Calculated properties

1. Ni2CdPb (P-6m2): DFT-PBE lattice constant a 5.297 Å, cell length c 9.035 Å, crystallographic density D<sub>x</sub> 9.916 g cm⁻³, average nearest-neighbor distance 2.664 Å, avg. distance from Cd to its 9 NNs 2.837 Å
2. NbC (Immm): LDA (VWN) density of states within about 0.4 eV of the Fermi energy 0.371 states/eV per atom
3. tetragonal SrAgCoAs<sub>2</sub> (100) surface (No. 129), 8.7 Å thick layer: vdW-DF-C09 work function φ 3.58 eV
4. rhombohedral Al4C3 (R-3m), neutral Al vacancy (site 1 of 2), 28-atom cell: PBE+D3 net spin magnetization integrated over the cell 0.984 μ_B, largest local magnetic moment (spin contribution) 0.273 μ_B
5. Mg2Br3I (P3m1): PBEsol+D3 calculated largest spacing between adjacent energy levels near the Fermi level 2.917 eV, calculated energy gap between occupied and unoccupied states 2.917 eV
6. TiSiC2 (P3m1): MS2 (remark: doubtful: it includes the strain energy of another functional's geometry) formation energy -0.09 eV atom⁻¹
7. orthorhombic CdZnSnO<sub>4</sub> (No. 26), N<sub>O</sub> (site 1 of 4), x_N = 12.5%: DFT-PBE (remark: doubtful) largest local magnetic moment (spin contribution) 0.657 μ_B
8. CuPt-ordered GaP<sub>0.5</sub>As<sub>0.5</sub> (11-20) surface, 8.0 Å thick layer: WC calculated bandgap energy 1.13 eV [lab value: bulk GaP0.5As0.5 (alloy, F-43m): band gap = 2.0 eV (300 K)]
9. monoclinic InGaAlSb<sub>3</sub> (No. 8): DFT-PBEsol volume 30.7 Å³/atom
10. hexagonal BaSn<sub>5</sub> (No. 191), Sr<sub>Ba</sub>, x_Sr = 25%: DFT-r2SCAN lattice constant a 5.411 Å, cell length c 7.125 Å, mean dopant-site bond length (CN = 14) 3.701 Å, relative change in volume per atom -1.090 %
11. monoclinic Pt<sub>3</sub>NiSiGe<sub>3</sub> (No. 6), Pd<sub>Pt</sub> (next to 4 Ge, 4 Pt and 2 Si), x_Pd = 8.33%: DFT-PBEsol density of states within about 0.4 eV of the Fermi energy 0.310 states/eV per atom
12. trigonal SnGe<sub>6</sub>C (No. 156), In<sub>Sn</sub>, 1 of 4 replaced: DFT-PBEsol (remark: doubtful) density of states within about 0.4 eV of the Fermi energy 0.092 states/eV per atom
13. rhombohedral Li<sub>2</sub>Mg<sub>4</sub>CoAu (11-20) surface (No. 166), 4.5 Å thick layer: WC density of states within about 0.2 eV of the Fermi energy 0.525 states/eV per atom
14. rock-salt ZnO (Fm-3m), (001) surface, 12.8 Å film: DFT-PBEsol surface formation energy 0.76 J/m²
15. monoclinic ordered Ge<sub>0.5</sub>Si<sub>2.5</sub>N<sub>4</sub> (No. 6), neutral V<sub>Si</sub> (site 4 of 5), 28-atom host supercell, chemical potentials taken from the elemental phases: DFT-r2SCAN (remark: doubtful: it includes the strain energy of another functional's geometry) E<sub>form</sub> 11.86 eV
16. orthorhombic Ru<sub>2</sub>Pt (001) surface (No. 71), 12.2 Å thick layer: DFT-PBE density of states within about 0.2 eV of the Fermi energy 1.376 states/eV per atom
17. cubic MgLiSn (110) surface (No. 216), 4.5 Å thick layer: AM05 work function φ 3.32 eV
18. KBa4Sb3O (Fmmm), La substituting for Ba, 1 in 16: PET-OMat-S (machine-learned potential) substitution energy -0.32 eV
19. graphite (C) (No. 194), two-dimensional (2D) nanosheet, 2-layer: optB88-vdW (remark: doubtful) work function φ 4.41 eV [lab value: C (graphene, P63/mmc): work function = 4.34 eV (monolayer, film)]
20. tetragonal Nb<sub>3</sub>B<sub>2</sub> (No. 127), Ta<sub>Nb</sub> (6-fold site), 1 of 18 replaced: DFT-r2SCAN lattice constant a 6.203 Å, cell length c 3.292 Å, mean dopant-site bond length (CN = 6) 2.463 Å, relative change in volume per atom -0.037 %
21. Cd, (001) surface slab, ~11 Å thick, outermost Cd replaced by Mn: DFT-PBE density of states within about 0.2 eV of the Fermi energy 0.799 states/eV per atom, electron spin polarization in an energy window around E<sub>F</sub> -65.74 %, largest local magnetic moment (spin contribution) 3.868 μ_B
22. CSi5 (C2/m): DFT-PBE bulk elastic modulus 109 GPa
23. MnBr<sub>2</sub>, Li<sub>Mn</sub> in a sheet, x_Li = 25%: DFT-HSE06 work function φ 7.09 eV
24. ZnSnPAs (R3m), (11-20) surface, 6.2 Å film: DFT-PBE surface formation energy 0.56 J/m²
25. rhombohedral ordered AlP<sub>0.5</sub>Sb<sub>0.5</sub> (No. 160), neutral V<sub>Al</sub> (next to 3 P and 1 Sb), 28-atom host supercell, chemical potentials taken from the elemental phases: RPBE (remark: doubtful: it includes the strain energy of another functional's geometry) E<sub>form</sub> 2.78 eV
26. rhombohedral GaTaC<sub>2</sub> (11-20) surface (No. 160), 8.6 Å thick layer: DFT-PBEsol (remark: doubtful: it includes the strain energy of another functional's geometry) surface formation energy 2.12 J/m²
27. RuIr (P-3m1): MACE-MPA-0 (machine-learned potential) formation energy -0.01 eV atom⁻¹
28. monoclinic ZrS<sub>2</sub> (001) surface (No. 14), 12.4 Å thick layer: HSE06@PBE electron affinity 3.91 eV
29. monoclinic MnRuP<sub>2</sub> (001) surface (No. 11), 18.0 Å thick layer: DFT-PBE (remark: doubtful) density of states within about 0.2 eV of the Fermi energy 0.752 states/eV per atom
30. orthorhombic TiPtSi<sub>2</sub> (010) surface (No. 31), 5.5 Å thick layer: DFT-PBEsol calculated bandgap energy 0.00 eV
31. tetragonal YCuAs<sub>2</sub> (100) surface (No. 129), 7.7 Å thick layer: DFT-PBEsol calculated bandgap energy 0.00 eV
32. zincblende MgTe: WC calculated bandgap energy 2.20 eV [lab value: band gap = 3.6 eV]